Calculated properties

According to DFT-r2SCAN, NiZn (space group P-6m2) (remark: doubtful) has an average v_F of 4.522 10⁵ m/s. According to PBE+D3(BJ), ordered MoSSe0.75Te0.25 (space group P3m1, #156) ((0001) biaxial strain, ε = +0.75%) has a mean atomic volume of 19.1 A^3/atom. According to PBE+D3(BJ), Zn2BiBr (space group P3m1, #156) has an electronic density of states near the Fermi level (within about 0.2 eV) of 0.180 states/eV per atom and an average v_F of 4.234 10⁵ m/s. At the optB88-vdW level, elemental silver (at a pressure of 6 GPa) shows an electronic density of states near the Fermi level (within about 0.2 eV) of 0.264 states/eV per atom and an average v_F of 14.36 10⁵ m/s. At the SevenNet-0 (machine-learned potential) level, Sr2HfSnO6 (space group P4/mmm, #123) shows an E_f of -2.82 eV per atom. According to PW91, ordered LiTa0.5Nb0.5O3 (space group R-3, #148) has a directional harmonic mean hole mass ⟨1/m_h*⟩⁻¹ of 1.727 m_e. According to GFN1-xTB (tight binding), GeSi2N4 (space group R3m, #160) (uniaxial [1-100] strain of +2.4%) has a total energy per atom referenced to zero strain of 6.661 meV/atom and a uniaxial stress (tension positive) of 9.253 GPa. According to DFT (LDA), ordered Sn0.5Ge0.25Si0.25 (space group P3m1, #156) (remark: without LO-TO splitting) has a top zone-centre optical mode of 348 cm-1. At the DFT-PBE level, ordered TiNb0.5Ta0.5Si2 (space group Pmmm, #47) ((010) biaxial strain, ε = -0.8%) shows a total energy per atom referenced to zero strain of 2.510 meV/atom and an average in-plane normal stress (+ tensile, − compressive) of -3.014 GPa. At the DFT-r2SCAN level, BaSe (space group Fm-3m) (on the lattice of BaS) shows a mean nearest-neighbor separation of 3.211 angstrom and a mean Se-site bond distance (CN = 6) of 3.211 angstrom. According to revPBE, 4H-zinc sulphide (space group P6_3mc, #186) ((0001) biaxial strain, ε = -0.8%) has a calculated E_g (direct) of 2.168 eV. In the lab, unstrained ZnS (4H, P63mc) shows a band gap of 3.85 eV. According to DFT-PBE, SiZrCN (space group P4/mmm, #123) has an E_f of -0.35 eV per atom. At the PET-MAD-S 1.6 (machine-learned potential) level, a 2D form of ordered HfS0.75Te0.75Se0.5 (biaxial in-plane strain ε = -1%) shows a total energy per atom referenced to zero strain of 1.926 meV/atom and an average in-plane stress (tensile positive) of -0.757 N/m. According to DFT-PBE, NbMo (space group Imma) has a mean atomic volume of 16.8 A^3/atom. At the DFT-HSE06 level, Sc2GeSiO7 (space group Cm) shows a calculated band gap E_g of 6.37 eV. At the DFT-PBE level, Ni4B3 (space group C2/c, #15) ((001) biaxial strain, ε = +2%) shows an electronic density of states near the Fermi level (within about 0.4 eV) of 0.435 states/eV per atom, a total energy per atom referenced to zero strain of 8.712 meV/atom and an average in-plane normal stress (+ tensile, − compressive) of 7.555 GPa. At the MACE-MPA-0 (machine-learned potential) level, Li4SnO4 (space group P-1) (remark: without LO-TO splitting) shows a top zone-centre optical mode of 648 cm-1. At the DFT-PBEsol level, Sr2ZrPbO6 (space group Amm2, #38) (in the unit cell of Sr2ZrTiO6) shows a mean nearest-neighbor separation of 2.133 angstrom and a mean Pb-site bond distance (CN = 4) of 2.032 angstrom. According to PET-OMat-S (machine-learned potential), CaPd2P2 (space group I4/mmm, #139) (under biaxial strain of +3% in the (001) plane, other dimensions fixed) (remark: without LO-TO splitting) has a top zone-centre optical mode of 373 cm-1. According to DFT-PBEsol, SnWO5 (space group I4mm) (at 6 GPa) has a mean atomic volume of 17.7 A^3/atom. At the DFT-PBEsol level, scandium aluminate (space group C2/m, #12) ((001) biaxial strain, ε = +3%) shows an a of 12.97 angstrom, a lattice parameter b of 3.210 angstrom, a cell parameter along the c axis of 5.756 angstrom, a ρ of 3.403 g/cc, a mean nearest-neighbor separation of 1.842 angstrom and a shortest center-to-vertex distance in the Sc coordination polyhedron of 2.044 angstrom. Measurements on unstrained ScAlO3 (perovskite, Pnma) find a density of 4.28 g/cm³. According to PET-OMAD-S (machine-learned potential), Ga3P2As (space group P-4m2) (+2.25% uniaxial strain along [100], other dimensions held) has a total energy per atom referenced to zero strain of 4.442 meV/atom and a uniaxial stress (tension positive) of 2.953 GPa. According to DFT-r2SCAN, sodium bromide (space group Fm-3m, #225) (in the unit cell of AgBr) has a calculated E_g (direct) of 5.269 eV. In the lab, unstrained NaBr (Fm-3m) shows a band gap of 7.1 eV. According to PBE+D4, NaBiO2 (space group C2/c, #15) (uniaxial [001] strain of -0.75%) has a directional harmonic mean hole mass ⟨1/m_h*⟩⁻¹ of 0.460 m_e, a total energy per atom referenced to zero strain of 0.331 meV/atom and a uniaxial stress (tension positive) of -0.897 GPa. At the PBE+D3(BJ) level, AlB7P8 (space group P-6m2, #187) (at a pressure of 6 GPa) shows an a of 6.530 angstrom, a cell parameter along the c axis of 6.123 angstrom, a ρ of 2.574 g/cc, a mean nearest-neighbor separation of 1.864 angstrom, a shortest center-to-vertex distance in the Al coordination polyhedron of 2.092 angstrom and a maximum first-shell bond length around aluminum of 2.092 angstrom. According to DFT-PBE, ordered LiZnP0.5As0.5 (space group R3m, #160) ((0001) biaxial strain, ε = +1.2%) has a total energy per atom referenced to zero strain of 1.801 meV/atom and an average in-plane normal stress (+ tensile, − compressive) of 1.578 GPa. According to DFT-PBE, ZrWMoC2 (space group R3m, #160) has an E_f of -0.20 eV per atom. At the PET-OMat-S (machine-learned potential) level, Hf5N5O2 (space group C2/m, #12) ((001) biaxial strain, ε = -1.6%) shows a mean atomic volume of 11.4 A^3/atom. At the DFT-PBE level, GeSi4C5 (space group R3m) shows an average electron effective mass of 0.38 m_e. According to DFT-r2SCAN, ordered Cs0.25Rb0.75Au (space group P4/mmm, #123) (ordered P4/mmm structure with 50% unlike-atom pairs) has an energy difference ΔE with respect to the Im-3m ordered configuration of -1.884 meV/atom. According to DFT-PBEsol, CdHgSeTe (space group Pmm2) (+3.6% shear strain between [001] and [010]) has a total energy per atom referenced to zero strain of 2.452 meV/atom and a σ_shear of 0.710 GPa. According to EAM (force field), W3Ag (space group P2/m) (-0.5% biaxial strain in the (001) plane) has a total energy per atom referenced to zero strain of 1.176 meV/atom and an average in-plane normal stress (+ tensile, − compressive) of -2.243 GPa.